First-principles data

According to DFT-r2SCAN, Al₄AsP₃ (R3m) has an a-axis length of 3.905 Å, a c-axis lattice parameter of 38.27 Å, a mass density of 2.719 g/cm^3, a mean nearest-neighbour distance of 2.378 Å, a shortest P–X distance (X in the first shell) of 2.368 Å and a d_max from P to its first coordination shell of 2.384 Å. At the r2SCAN+rVV10 level, HfZrTi2S8 (P3m1) shows an a-axis length of 3.542 Å, a c-axis lattice parameter of 23.17 Å, a mass density of 4.103 g/cm^3 and a mean nearest-neighbour distance of 2.491 Å. According to DFT-r2SCAN, zinc-blende GaAs (F-43m) has an a-axis length of 5.667 Å, a mass density of 5.280 g/cm^3, a mean nearest-neighbour distance of 2.454 Å and a min. NN distance for Ga of 2.454 Å. In experiments on it, a = 5.653 Å (zincblende, table headed low temperature) and the density is 5.32 g/cm³ (cubic, 298 K). At the r2SCAN+rVV10 level, Mo₂Se₂Te₄W (P6̄m2) (-3% biaxial strain in the (0001) plane) shows an a-axis length of 3.348 Å, a c-axis lattice parameter of 21.80 Å, a mass density of 8.193 g/cm^3, a mean nearest-neighbour distance of 2.640 Å, a shortest W–X distance (X in the first shell) of 2.541 Å and a d_max from W to its first coordination shell of 2.541 Å. At the DFT-r2SCAN level, Al₂O₃ (Cmc2₁) (+2% biaxial strain in the (001) plane) shows an a-axis length of 9.870 Å, a b lattice parameter of 5.620 Å, a c-axis lattice parameter of 4.868 Å, a mass density of 2.508 g/cm^3, a mean nearest-neighbour distance of 1.734 Å and a shortest O–X distance (X in the first shell) of 1.694 Å. In the lab, unstrained Al2O3 (phase not stated) shows a density of 3.95 g/cm³. According to DFT-r2SCAN, AlInScSn (P1̄) has an a-axis length of 4.243 Å, a b lattice parameter of 4.280 Å, a c-axis lattice parameter of 4.698 Å, a mass density of 5.946 g/cm^3, a mean nearest-neighbour distance of 3.007 Å and an average distance between Sn and its 12 nearest neighbours of 3.119 Å. According to DFT-r2SCAN, Mg₃S₃Se₂Zn₂ (R3m) has an a-axis length of 4.009 Å, a c-axis lattice parameter of 49.04 Å, a mass density of 3.341 g/cm^3, a mean nearest-neighbour distance of 2.406 Å, a shortest Zn–X distance (X in the first shell) of 2.336 Å and a d_max from Zn to its first coordination shell of 2.462 Å. At the DFT-PBEsol level, LaCuSeTe (R-3m) shows an a-axis length of 4.604 Å, a c-axis lattice parameter of 34.10 Å, a mass density of 6.511 g/cm^3 and a mean nearest-neighbour distance of 2.760 Å. At the DFT-r2SCAN level, GaMoO₄ (I4₁md) shows an a-axis length of 6.400 Å, a c-axis lattice parameter of 6.214 Å, a mass density of 5.993 g/cm^3, a mean nearest-neighbour distance of 1.902 Å and an average distance between Ga and its 6 nearest neighbours of 1.970 Å. At the DFT-r2SCAN level, Pb3CdSTe3 (R3m) shows an a-axis length of 4.443 Å, a c-axis lattice parameter of 43.39 Å, a mass density of 7.715 g/cm^3 and a mean nearest-neighbour distance of 3.087 Å. According to DFT-r2SCAN, MgZr4Cu (P4/mmm) has an a-axis length of 3.159 Å, a c-axis lattice parameter of 12.80 Å, a mass density of 5.883 g/cm^3, a mean nearest-neighbour distance of 2.992 Å and an average distance between Mg and its 12 nearest neighbours of 3.261 Å. At the DFT-r2SCAN level, Sc2AgGa (Fm-3m) shows an a-axis length of 6.771 Å, a mass density of 5.724 g/cm^3 and a mean nearest-neighbour distance of 2.932 Å. At the DFT-HSE06 level, Sc3In2AlN6 (Amm2) shows an a-axis length of 4.497 Å, a b lattice parameter of 4.502 Å, a c-axis lattice parameter of 13.40 Å, a mass density of 5.821 g/cm^3 and a mean nearest-neighbour distance of 2.150 Å. At the DFT-r2SCAN level, Br₆Cs₂Po (Fm3̄m) shows an a-axis length of 11.16 Å, a mass density of 4.563 g/cm^3, a mean nearest-neighbour distance of 3.035 Å and a nearest-neighbor distance averaged over Br atoms of 2.776 Å. When Br6Cs2Po (Fm-3m) is measured, a = 10.99 Å and the density is 4.75 g/cm³ (face-centered cubic). According to DFT-r2SCAN, Hf₄RhZn (P4/mmm) has an a-axis length of 3.251 Å, a c-axis lattice parameter of 10.82 Å, a mass density of 12.82 g/cm^3, a mean nearest-neighbour distance of 2.856 Å, a shortest Hf–X distance (X in the first shell) of 2.823 Å and a d_max from Hf to its first coordination shell of 3.659 Å. According to DFT-r2SCAN, Sc2AlGaW2O12 (P-3) has an a-axis length of 5.073 Å, a c-axis lattice parameter of 8.554 Å, a mass density of 6.501 g/cm^3 and a mean nearest-neighbour distance of 1.941 Å. According to DFT-PBEsol, CoNb₁₀Rh (C2/m) (+3% biaxial strain in the (100) plane) has an a-axis length of 8.808 Å, a b lattice parameter of 6.671 Å, a c-axis lattice parameter of 7.323 Å, a mass density of 8.891 g/cm^3, a mean nearest-neighbour distance of 2.753 Å and a shortest Co–X distance (X in the first shell) of 2.762 Å. According to DFT-r2SCAN, CuNiV₂ (P4/mmm) has an a-axis length of 2.504 Å, a c-axis lattice parameter of 7.614 Å, a mass density of 7.794 g/cm^3 and a mean nearest-neighbour distance of 2.504 Å. According to DFT-r2SCAN, Al₂CuSe₄ (I4̄2m) has an a-axis length of 5.297 Å, a c-axis lattice parameter of 11.66 Å, a mass density of 4.398 g/cm^3 and a mean nearest-neighbour distance of 2.401 Å. At the DFT-HSE06 level, Rh2O3(II)-type Ga₂O₃ (+0.5% biaxial strain in the (010) plane) shows an a-axis length of 7.386 Å, a b lattice parameter of 4.973 Å, a c-axis lattice parameter of 5.131 Å, a mass density of 6.606 g/cm^3, a mean nearest-neighbour distance of 1.936 Å and a shortest Ga–X distance (X in the first shell) of 1.935 Å. Experimentally, unstrained Ga2O3 (α (corundum), R-3c) has a density of 6.4762 g/cm³ (297 K, X-ray density). According to DFT-r2SCAN, MgRh6Si4 (P-6m2) has an a-axis length of 6.985 Å, a c-axis lattice parameter of 3.651 Å, a mass density of 8.117 g/cm^3 and a mean nearest-neighbour distance of 2.445 Å. At the DFT-PBEsol level, CaZn2P2 (P-3m1) (+1.5% biaxial strain in the (0001) plane) shows an a-axis length of 4.046 Å, a c-axis lattice parameter of 6.676 Å, a mass density of 4.084 g/cm^3, a mean nearest-neighbour distance of 2.532 Å, a shortest Zn–X distance (X in the first shell) of 2.437 Å and a d_max from Zn to its first coordination shell of 2.493 Å. When unstrained CaZn2P2 (P-3m1) is measured, a = 4.038, c = 6.836 Å (diffraction). At the DFT-HSE06 level, MgVO3 (Cmcm) (+0.8% biaxial strain in the (100) plane) shows an a-axis length of 5.237 Å, a b lattice parameter of 10.16 Å, a c-axis lattice parameter of 5.259 Å, a mass density of 2.926 g/cm^3, a mean nearest-neighbour distance of 1.824 Å and a shortest V–X distance (X in the first shell) of 1.636 Å. According to DFT-r2SCAN, GaIn₄P₃Sb₂ (R3m) (at 8 GPa) has an a-axis length of 4.126 Å, a c-axis lattice parameter of 51.45 Å, a mass density of 5.684 g/cm^3, a mean nearest-neighbour distance of 2.498 Å, a shortest Sb–X distance (X in the first shell) of 2.556 Å and a d_max from Sb to its first coordination shell of 2.711 Å. According to DFT-r2SCAN, LaAg2Al2 (I4/mmm) (+0.75% biaxial strain in the (110) plane) has an a-axis length of 4.532 Å, a c-axis lattice parameter of 10.55 Å, a mass density of 6.264 g/cm^3, a mean nearest-neighbour distance of 2.772 Å, a shortest Ag–X distance (X in the first shell) of 2.636 Å and a d_max from Ag to its first coordination shell of 2.636 Å. According to r2SCAN+D3(BJ), HfSe₆TiZr (P312) has an a-axis length of 6.407 Å, a c-axis lattice parameter of 6.137 Å, a mass density of 6.023 g/cm^3, a mean nearest-neighbour distance of 2.598 Å, a shortest Ti–X distance (X in the first shell) of 2.579 Å and a d_max from Ti to its first coordination shell of 2.579 Å. According to DFT-r2SCAN, tetragonal perovskite O₃PbTi (-0.75% uniaxial strain along [110]) has an a-axis length of 3.848 Å, a mass density of 7.662 g/cm^3, a mean nearest-neighbour distance of 1.990 Å, a shortest Pb–X distance (X in the first shell) of 2.491 Å, a d_max from Pb to its first coordination shell of 2.806 Å and a strain averaged over the two transverse directions of 0.780 %. Measurements on unstrained O3PbTi (P4mm) find a density of 7.9 g/cm³ (single crystal). Measurements on unstrained O3PbTi (tetragonal perovskite type, P4mm) find a = 3.896, c = 4.136 Å. According to DFT-r2SCAN, Al₅GaN₅P (R3) has an a-axis length of 5.616 Å, a c-axis lattice parameter of 15.72 Å, a mass density of 3.546 g/cm^3 and a mean nearest-neighbour distance of 1.941 Å. According to DFT-r2SCAN, MgY2 (P4/mmm) has an a-axis length of 3.732 Å, a c-axis lattice parameter of 12.83 Å, a mass density of 3.757 g/cm^3 and a mean nearest-neighbour distance of 3.344 Å. According to DFT-r2SCAN, AlB₂N₃ (P3m1) (at 5 GPa) has an a-axis length of 2.736 Å, a c-axis lattice parameter of 6.732 Å, a mass density of 3.448 g/cm^3, a mean nearest-neighbour distance of 1.586 Å, a shortest B–X distance (X in the first shell) of 1.516 Å and a d_max from B to its first coordination shell of 1.666 Å. According to DFT-r2SCAN, B₂C₂Mg (Pnnm) has an a-axis length of 4.617 Å, a b lattice parameter of 7.202 Å, a c-axis lattice parameter of 2.766 Å, a mass density of 2.526 g/cm^3, a mean nearest-neighbour distance of 1.721 Å and an average distance between Mg and its 12 nearest neighbours of 2.395 Å. According to r2SCAN+D3(BJ), β-AuSe (C2/m) has an a-axis length of 8.357 Å, a b lattice parameter of 3.684 Å, a c-axis lattice parameter of 6.356 Å, a mass density of 9.732 g/cm^3, a mean nearest-neighbour distance of 2.446 Å and a β angle of the conventional unit cell of 105.8 deg. Experiment gives AuSe (C2/m) a = 8.363 Å (powder X-ray diffraction, on the paper's own axes).